DFT results

According to DFT-LDA, Li2SiGeO5 [Cc] has a volume of 11.6 Å³/atom. At the PBE+D3(BJ) level, yttrium tritelluride [Cmcm, #63] shows a volume of 28.8 Å³/atom. Experiment gives MgF2 (P42/mnm) a volume of 10.73 Å³/atom (diffraction). According to GGA-PBEsol, magnesium difluoride [Pa3̄, #205] has a volume of 10.0 Å³/atom. At the GGA-PBE level, YSc4GaN6 [C2] shows a volume of 11.8 Å³/atom. At the GGA-PBE level, RbMg₄LuSb₄ [P2/m, #10] shows a volume of 30.1 Å³/atom. According to GGA-PBEsol, Ga₂AlPAs₂ [Imm2, #44] has a volume of 21.9 Å³/atom. According to MACE-MPA-0 (machine-learned potential), InGaScAlO6 [R3] has a volume of 10.9 Å³/atom. In the lab, ScN (Fm-3m) shows a volume of 11.46 Å³/atom (diffraction). According to MACE-MPA-0 (machine-learned potential), B1 scandium(III) nitride has a volume of 11.5 Å³/atom. As measured, Na3SbS4 (P-421c) has a volume of 23.39 Å³/atom (diffraction). According to PBE+D4, Na3SbS4 [I-43m] has a volume of 22.9 Å³/atom. According to PBE+D3(BJ), ordered MgI₁.₂₅Br₀.₇₅ [Cm, #8] has a volume of 31.1 Å³/atom. According to DFT-LDA, Cd2ZnSeTe2 [Imm2] has a volume of 28.8 Å³/atom. At the PET-OMat-S (machine-learned potential) level, GeSi2C2Sn [Imm2] shows a volume of 15.4 Å³/atom. According to GFN1-xTB (tight binding), SiC3 [P-4m2] has a volume of 8.2 Å³/atom. At the SevenNet-0 (machine-learned potential) level, caesium magnesium bromide [R3̄m, #166] shows a volume of 33.8 Å³/atom. Experiment gives InP (F-43m) a volume of 25.27 Å³/atom (diffraction). At the DFT-LDA level, indium monophosphide shows a volume of 24.9 Å³/atom. According to PBE+D3(BJ), ordered WS₀.₅Se₁.₅ [C2/m, #12] has a volume of 19.3 Å³/atom. At the PET-OMAD-S (machine-learned potential) level, spinel trigermanium tetranitride shows a volume of 9.9 Å³/atom. At the GGA-PBE level, ordered Sc₀.₂₅In₀.₂₅Ga₀.₂₅Al₀.₂₅N [Pm, #6] shows a volume of 13.1 Å³/atom. At the GGA-PBE level, AlTaCSi [R3m, #160] shows a volume of 13.3 Å³/atom. In experiments on InSb (F-43m), the volume is 33.85 Å³/atom (diffraction). According to PET-MAD-S 1.6 (machine-learned potential), beta-Sn-type indium monoantimonide has a volume of 27.5 Å³/atom. According to GGA-PBEsol, In₂B₄N₃P₃ [Cm, #8] has a volume of 11.7 Å³/atom. According to PET-MAD-S 1.6 (machine-learned potential), ordered ZnS₀.₇₅Te₀.₂₅ [Amm2, #38] has a volume of 21.7 Å³/atom. Experiment gives W2B (I4/mcm) a volume of 12.26 Å³/atom (diffraction). At the SevenNet-l3i5 (machine-learned potential) level, tungsten hemiboride [I4/mcm, #140] shows a volume of 12.5 Å³/atom. At the GGA-PBE level, CdHgZnS₃ [P3m1, #156] shows a volume of 24.3 Å³/atom.